crystal & symmetry & case & functional & remark & result & lab value \\
\hline
monoclinic In3GaSbAs3 & Pm & - & PET-OMAD-S (machine-learned potential) & - & Voigt–Reuss–Hill shear modulus 23.46 GPa; polycrystalline Young's modulus (Hill) 60.89 GPa; Poisson's ratio νH in the Hill approximation 0.298; empirically predicted hardness HV 3.542 GPa; speed of sound (longitudinal, polycrystalline) 3.822 km s⁻¹; polycrystalline transverse sound velocity 2.050 km s⁻¹ & - \\
rock-salt SnS & Fm-3m & on the lattice of SnSe & GGA-PBE & - & Voigt–Reuss–Hill shear modulus 25.25 GPa; polycrystalline Young's modulus (Hill) 60.77 GPa; elastic constant C11 78.82 GPa; elastic constant C12 11.82 GPa; elastic constant C44 20.87 GPa; Poisson's ratio νH in the Hill approximation 0.203 & SnS (Pnma): shear modulus 23.1 GPa (at room temperature, from the speeds of sound, on a sintered polycrystal); unstrained SnS (Pnma): Young's modulus 39.6 GPa (ultrasonic pulse echo), Poisson's ratio 0.251 (polycrystal, 97% dense, ultrasonic longitudinal and transverse speeds) \\
hexagonal WMoO4 & P-6m2 & - & PET-MAD-S 1.6+D3(BJ) (machine-learned potential) & - & Voigt–Reuss–Hill shear modulus 61.96 GPa; polycrystalline Young's modulus (Hill) 151.4 GPa; elastic constant C11 485.2 GPa; elastic constant C12 126.4 GPa; elastic constant C13 2.74 GPa; elastic constant C33 44.73 GPa & - \\
cubic GeS & Fm-3m & - & MS2 & - & Voigt–Reuss–Hill shear modulus 51.64 GPa; polycrystalline Young's modulus (Hill) 124.5 GPa; elastic constant C11 191.8 GPa; elastic constant C12 9.73 GPa; elastic constant C44 34.66 GPa; Poisson's ratio νH in the Hill approximation 0.205 & - \\
rhombohedral NaBiF4 & R-3m & - & LDA & - & Voigt–Reuss–Hill shear modulus 28.11 GPa; polycrystalline Young's modulus (Hill) 72.74 GPa; elastic constant C11 128.2 GPa; elastic constant C12 57.95 GPa; elastic constant C13 33.79 GPa & - \\
tetragonal Mn3Co3GaSn & P4mm & - & SevenNet-l3i5 (machine-learned potential) & - & Voigt–Reuss–Hill shear modulus 74.30 GPa; polycrystalline Young's modulus (Hill) 197.3 GPa; elastic constant C11 268.7 GPa; elastic constant C12 111.1 GPa; elastic constant C13 181.5 GPa; elastic constant C33 249.6 GPa & - \\
rhombohedral Cd2SnGeO6 & R3 & - & SevenNet-l3i5 (machine-learned potential) & - & Voigt–Reuss–Hill shear modulus 41.78 GPa; polycrystalline Young's modulus (Hill) 113.5 GPa; elastic constant C11 244.3 GPa; elastic constant C12 126.0 GPa; elastic constant C13 81.04 GPa; elastic constant C33 174.0 GPa & - \\
hexagonal TaVN2 & P-6m2 & - & PET-OMAD-S (machine-learned potential) & - & Voigt–Reuss–Hill shear modulus 215.4 GPa; polycrystalline Young's modulus (Hill) 525.0 GPa; elastic constant C11 576.9 GPa; elastic constant C12 159.3 GPa; elastic constant C13 148.6 GPa; elastic constant C33 749.6 GPa & - \\
hexagonal RuCu3 & P-6m2 & - & MACE-MPA-0 (machine-learned potential) & - & Voigt–Reuss–Hill shear modulus 58.10 GPa; polycrystalline Young's modulus (Hill) 155.3 GPa; elastic constant C11 251.2 GPa; elastic constant C12 144.5 GPa; elastic constant C13 97.87 GPa; elastic constant C33 249.1 GPa & - \\
t-ZrO2 & - & - & GGA-PBE & - & Voigt–Reuss–Hill shear modulus 50.70 GPa; polycrystalline Young's modulus (Hill) 138.0 GPa; elastic constant C12 210.1 GPa; elastic constant C13 52.84 GPa; elastic constant C33 250.8 GPa & Young's modulus 200 GPa (TZP ceramic); ZrO2 (monoclinic, P21/c): shear modulus 97 GPa (polycrystal, extrapolated to zero porosity) \\
trigonal FeCoNi & P3m1 & - & EAM (force field) & - & Voigt–Reuss–Hill shear modulus 55.83 GPa; polycrystalline Young's modulus (Hill) 149.7 GPa; elastic constant C11 274.1 GPa; elastic constant C12 114.7 GPa; elastic constant C13 82.70 GPa; elastic constant C33 298.2 GPa & FeCoNi (Fm-3m): shear modulus 60 GPa (polycrystal), Young's modulus 162 GPa (polycrystal) \\
Hf3InN4 & Pm-3m & - & PET-OMAD-S (machine-learned potential) & - & Voigt–Reuss–Hill shear modulus 129.2 GPa; polycrystalline Young's modulus (Hill) 326.3 GPa; elastic constant C11 466.5 GPa; elastic constant C12 110.9 GPa; elastic constant C44 104.1 GPa; Poisson's ratio νH in the Hill approximation 0.263 & - \\
LaB5P & P4mm & - & MACE-MPA-0 (machine-learned potential) & - & Voigt–Reuss–Hill shear modulus 68.33 GPa; polycrystalline Young's modulus (Hill) 181.3 GPa; elastic constant C11 372.3 GPa; elastic constant C12 87.45 GPa; elastic constant C13 88.23 GPa; elastic constant C33 301.4 GPa & - \\
orthorhombic SnSi3 & Cmcm & - & GGA-PBEsol & - & Voigt–Reuss–Hill shear modulus 46.95 GPa; polycrystalline Young's modulus (Hill) 116.7 GPa; Poisson's ratio νH in the Hill approximation 0.243; empirically predicted hardness HV 7.089 GPa; speed of sound (longitudinal, polycrystalline) 6.178 km s⁻¹ & - \\
α-cristobalite-like CO2 & P41212 & - & PET-OMat-S+D3(BJ) (machine-learned potential) & - & Voigt–Reuss–Hill shear modulus 146.1 GPa; polycrystalline Young's modulus (Hill) 319.8 GPa; elastic constant C11 353.2 GPa; elastic constant C12 29.88 GPa; elastic constant C13 48.90 GPa; elastic constant C33 236.1 GPa & CO2 (solid, Pa-3): Young's modulus 13.12 GPa (80 K) \\
CuAlGaSe4 & I-4 & - & PET-MAD-S 1.6 (machine-learned potential) & - & Voigt–Reuss–Hill shear modulus 18.81 GPa; polycrystalline Young's modulus (Hill) 48.98 GPa; elastic constant C11 54.40 GPa; elastic constant C12 32.63 GPa; elastic constant C13 34.26 GPa; elastic constant C33 61.43 GPa & - \\
monoclinic Zn6S5Te & Cm & - & Stillinger-Weber (force field) & - & Voigt–Reuss–Hill shear modulus 31.70 GPa; polycrystalline Young's modulus (Hill) 84.96 GPa & - \\
trigonal Cd2PI & P3m1 & - & PET-OMAD-S (machine-learned potential) & - & Voigt–Reuss–Hill shear modulus 11.95 GPa; polycrystalline Young's modulus (Hill) 31.74 GPa; elastic constant C11 71.35 GPa; elastic constant C12 38.18 GPa; elastic constant C13 10.84 GPa; elastic constant C33 38.72 GPa & - \\
trigonal In3P2As & P3m1 & - & GGA-PBE & doubtful & Voigt–Reuss–Hill shear modulus 24.95 GPa; polycrystalline Young's modulus (Hill) 65.04 GPa; elastic constant C11 91.17 GPa; elastic constant C12 44.09 GPa; elastic constant C13 29.79 GPa; elastic constant C33 106.3 GPa & - \\
Cu2InAlO4 & P-3m1 & on the lattice of Cu2InGaO4 & MACE-MPA-0 (machine-learned potential) & - & Voigt–Reuss–Hill shear modulus 44.52 GPa; polycrystalline Young's modulus (Hill) 118.3 GPa; elastic constant C11 161.5 GPa; elastic constant C12 79.54 GPa; elastic constant C13 67.90 GPa; elastic constant C33 315.1 GPa & - \\
orthorhombic Cd3MgS2Se2 & Cmm2 & - & PET-OMat-S (machine-learned potential) & - & Voigt–Reuss–Hill shear modulus 16.67 GPa; polycrystalline Young's modulus (Hill) 44.92 GPa; Poisson's ratio νH in the Hill approximation 0.347; speed of sound (longitudinal, polycrystalline) 3.996 km s⁻¹; polycrystalline transverse sound velocity 1.934 km s⁻¹; Debye temperature from elastic constants 215.2 K & - \\
cubic Ca4Te3Se & Pm-3m & - & SevenNet-0 (machine-learned potential) & - & Voigt–Reuss–Hill shear modulus 21.89 GPa; polycrystalline Young's modulus (Hill) 56.17 GPa; elastic constant C11 82.91 GPa; elastic constant C12 23.20 GPa; elastic constant C44 17.76 GPa; Poisson's ratio νH in the Hill approximation 0.283 & - \\
In2GaSb3 & I-4m2 & - & GGA-PBEsol & doubtful & Voigt–Reuss–Hill shear modulus 21.47 GPa; polycrystalline Young's modulus (Hill) 55.61 GPa; elastic constant C11 75.41 GPa; elastic constant C12 25.14 GPa; elastic constant C13 34.79 GPa; elastic constant C33 66.64 GPa & - \\
Sn3PbSeS3 & Immm & - & SevenNet-l3i5 (machine-learned potential) & - & Voigt–Reuss–Hill shear modulus 22.58 GPa; polycrystalline Young's modulus (Hill) 59.30 GPa; highest Γ-point phonon frequency of the simulation cell 225.8 cm⁻¹; ΔE vs. P4/mmm order -7.050 meV per atom; Poisson's ratio νH in the Hill approximation 0.313; speed of sound (longitudinal, polycrystalline) 3.760 km s⁻¹ & - \\